Simulation summary

We ran DFT (r2SCAN) on lead cadmium tin sulfide (Pb<sub>2</sub>CdSn<sub>2</sub>S<sub>5</sub>) (R-3m, No. 166) (biaxial ε<sub>∥</sub> = +1.5%, (0001) plane) and found that its V/N is 24.9 Å3/atom.
When zinc indium gallium oxide (Zn<sub>4</sub>InGaO<sub>7</sub>) (P6<sub>3</sub>/mmc, No. 194) (biaxial ε<sub>∥</sub> = -1.2%, (0001) plane) is calculated with DFT (r2SCAN), the V/N is 11.6 Å3/atom.
We ran HISS on Au3Cu (Pm-3m) (+2% biaxial strain in the (110) plane) and found that its V/N is 16.6 Å3/atom. Measurements on unstrained Au3Cu (Pm-3m) find a volume of 15.76 Å³/atom (diffraction).
We ran DFT (r2SCAN) on MgPdInSn (P3m1) and found that its V/N is 22.9 Å3/atom.
We ran DFT (PBEsol) on tantalum titanium carbide (TaTiC<sub>2</sub>) (P-6m2, No. 187) and found that its V/N is 10.7 Å3/atom.
When Ge<sub>3</sub>SSe<sub>2</sub> (C2/m, No. 12) is calculated with PET-OMat-S (machine-learned potential), the V/N is 21.9 Å3/atom.
We ran rev-vdW-DF2 on Cs4Ag2PAs (Amm2) and found that its V/N is 36.1 Å3/atom.
We ran PET-MAD-S 1.6 (machine-learned potential) on AuBiOTe (Cmme, No. 67) (1.5 GPa) and found that its V/N is 21.5 Å3/atom.
When HfS (I41md) is calculated with vdW-DF3-opt1, the V/N is 16.9 Å3/atom.
We ran DFT (PBEsol) on Ir<sub>4</sub>RhAl<sub>5</sub> intermetallic (P4/m, No. 83) and found that its V/N is 13.3 Å3/atom.
We ran PET-OMAD-S (machine-learned potential) on Be<sub>2</sub>SnGeP<sub>2</sub>As<sub>2</sub> (C2, No. 5) and found that its V/N is 19.5 Å3/atom.
When FeCd<sub>2</sub>Ag intermetallic (P4/mmm, No. 123) (biaxial ε<sub>∥</sub> = +3%, (001) plane) is calculated with MACE-MPA-0 (machine-learned potential), the V/N is 18.2 Å3/atom.
We ran MACE-MPA-0 (machine-learned potential) on calcium zinc tungsten arsenide (CaZn<sub>2</sub>WAs<sub>4</sub>) (I-42m, No. 121) and found that its V/N is 26.3 Å3/atom.
We ran DFT (r2SCAN) on ZrV3 (Fm-3m) and found that its V/N is 15.4 Å3/atom.
When gadolinium tin oxide (GdSnO) (C2/m, No. 12) is calculated with hybrid DFT (HSE06), the V/N is 21.2 Å3/atom.
When MnPdPt2O6 (Cmmm) is calculated with hybrid DFT (HSE06) (remark: not the ground state), the V/N is 11.2 Å3/atom.
We ran hybrid DFT (HSE06) on AgCuCdSnSeS<sub>3</sub> (P1, No. 1) (biaxial ε<sub>∥</sub> = +1.5%, (010) plane) and found that its V/N is 24.2 Å3/atom.
When CSi<sub>3</sub> (P-6m2, No. 187) is calculated with GFN1-xTB (tight binding), the V/N is 16.3 Å3/atom.
When Sc2TiZn3 (Cmmm) is calculated with MACE-MPA-0 (machine-learned potential), the V/N is 17.4 Å3/atom.
When Sn<sub>7</sub>Se<sub>2</sub>Te<sub>5</sub> (C2/m, No. 12) is calculated with DFT (PBEsol), the V/N is 29.7 Å3/atom.
When RuAl<sub>7</sub> intermetallic (Fmmm, No. 69) is calculated with DFT (r2SCAN), the V/N is 15.0 Å3/atom.
We ran r2SCAN0 on BiSbGeO5 (Cm) (+2.4% uniaxial strain along [001]) and found that its V/N is 14.6 Å3/atom.
We ran DFT (PBEsol) on α-cristobalite SiO2 (P41212) and found that its V/N is 14.9 Å3/atom. Experimentally, it has a volume of 14.40 Å³/atom (338 K, diffraction).
We ran PET-MAD-S 1.6 (machine-learned potential) on Pb<sub>4</sub>SnS<sub>4</sub>Se (R-3m, No. 166) (biaxial ε<sub>∥</sub> = +1%, (0001) plane) and found that its V/N is 27.1 Å3/atom.
When Co<sub>2</sub>Pt<sub>8</sub>ZnCd intermetallic (I4/mmm, No. 139) is calculated with DFT (r2SCAN), the V/N is 14.7 Å3/atom.
When Ir<sub>2</sub>InGa intermetallic (P4/mmm, No. 123) is calculated with DFT (r2SCAN), the V/N is 15.3 Å3/atom.
We ran hybrid DFT (HSE06) on cadmium mercury zinc telluride (Cd<sub>3</sub>HgZn<sub>2</sub>Te<sub>6</sub>) (P3m1, No. 156) (1.5 GPa) and found that its V/N is 32.1 Å3/atom.
We ran DFT (r2SCAN) on lithium zinc indium oxide (LiZn<sub>2</sub>InO<sub>4</sub>) (I-42m, No. 121) and found that its V/N is 12.3 Å3/atom.
When SnVS<sub>3</sub>Se (P3m1, No. 156) is calculated with rVV10, the V/N is 21.7 Å3/atom.
When tin germanide (Sn<sub>3</sub>Ge<sub>5</sub>) (P-4m2, No. 115) (biaxial ε<sub>∥</sub> = +0.75%, (110) plane) is calculated with hybrid DFT (HSE06), the V/N is 27.5 Å3/atom.
We ran SevenNet-l3i5 (machine-learned potential) on Mg<sub>3</sub>Hf<sub>3</sub>Ni<sub>5</sub>Pd intermetallic (Cmm2, No. 35) and found that its V/N is 16.1 Å3/atom.
We ran Stillinger-Weber (force field) on wurtzite ZnS (P63mc) (-4.5% uniaxial strain along [1-100]) and found that its V/N is 19.6 Å3/atom. In experiments on unstrained ZnS (P63mc), the volume is 19.81 Å³/atom (diffraction).